- HfSn3S7Se (P3m1): rVV10 electron effective mass m* 0.49 m_e
- Ba3SrBr4I4 (I4mm): TASK computed band gap 5.41 eV
- LiCd2GaS4 (I-42m): DFT (LDA) cell volume per atom 21.5 Å³/atom
- PbO (lead(II) oxide) (Pmn21): r²SCAN+rVV10 D_calc 9.901 g/cm³, average nearest-neighbor distance 2.225 Å, unit-cell edge length a 3.494 Å, unit cell dimension b 6.044 Å, c 3.545 Å; vs measured: PbO (tetragonal, P4/nmm): density = 9.355 g/cm³
- rutile SnO2 (P42/mnm), -3.6% biaxial strain in the (100) plane: rigid-ion Morse (force field) cell volume per atom 11.5 Å³/atom; vs measured: unstrained SnO2 (P42/mnm): volume = 11.92 Å³/atom (diffraction)
- GaAlN2 (R3m), +3.6% biaxial strain in the (0001) plane: CHGNet 0.3.0 (machine-learned potential) energy difference ΔE with respect to the unstrained lattice 27.93 meV/atom, average in-plane stress (tensile positive) 10.98 GPa
- TiAs (P-6m2), -2% biaxial strain in the (0001) plane: TPSS cell volume per atom 17.0 Å³/atom
- Ni2GaSb (P-6m2): DFT-r2SCAN N(E) within ~0.2 eV of EF 0.500 states/eV per atom, Fermi velocity averaged over the Fermi surface 6.712 10⁵ m/s, direction-averaged ωp 6.784 eV, ωp (basal plane) 7.545 eV, c-axis Drude plasma frequency 4.920 eV, direction-averaged resistivity scaling figure of merit (ρ0λ) 8.568 10⁻¹⁶ Ω m²
- Cu2InGaTe4 (I-42m): DFT-PBEsol E_form -0.22 eV per atom
- La2PdSi3 (Pmm2), +3% biaxial strain parallel to (001), zero out-of-plane strain: DFT-HSE06 N(E) within ~0.2 eV of EF 0.281 states/eV per atom, energy difference ΔE with respect to the unstrained lattice 23.33 meV/atom, average in-plane stress (tensile positive) 5.412 GPa
- HfTa2S5Se (P3m1): HSE06+D3(BJ) computed band gap 0.00 eV
- In5Ga2P7 (R3m): DFT-r2SCAN electron effective mass m* 0.16 m_e